- SiBr2Cl (C2/m), under an applied pressure of 0.5 GPa: DFT-LDA min. optical phonon freq. at Γ (imag. as negative) 38.53 1/cm
- TaAl (P-6m2): r²SCAN+D3(BJ)-ATM formation energy per atom -0.2 eV per atom [measured: TaAl (phase not stated): formation enthalpy -19.2 kcal/mol, or -0.416 eV/atom (298 K)]
- IrPt4 (I4/m), +2% axial strain in the [110] direction: r2SCAN meta-GGA (remark: without LO-TO splitting) highest Γ-point phonon frequency 176 1/cm
- W2O2I7Br (P1): BEEF-vdW calculated energy band gap 0.0 eV
- ZnCdP4 (Pc): r2SCAN meta-GGA atomic volume 21 A^3/atom
- Zr2TiSb (P4/mmm): HSE12s calculated energy band gap 0.0 eV
- Cs2AuI (R3m): RS-DDH calculated minimum direct band gap 4.680 eV
- TiAuGa (F-43m): MS2 formation energy per atom -0.5 eV per atom
- Nb3CN2 (P-62m): GGA-PBEsol (remark: doubtful: two programs disagree under PBEsol) phonon-induced electrical resistivity parallel to the basal plane at 300 K 22.91 micro-ohm cm
- VMnGa (I4mm): HSE06 hybrid DFT (remark: without LO-TO splitting) highest Γ-point phonon frequency 399 1/cm
- In3PAs2 (I-4m2): HSE06 hybrid DFT calculated energy band gap 0.7 eV [measured: In3PAs2 (alloy, F-43m): band gap 0.7 eV (0 K, transmission edge and photoluminescence)]
- HfTaB4 (Pmmm), lattice fixed to that of HfZrB4: optB88-vdW density of states within about 0.2 eV of the Fermi energy 0.266 states/eV per atom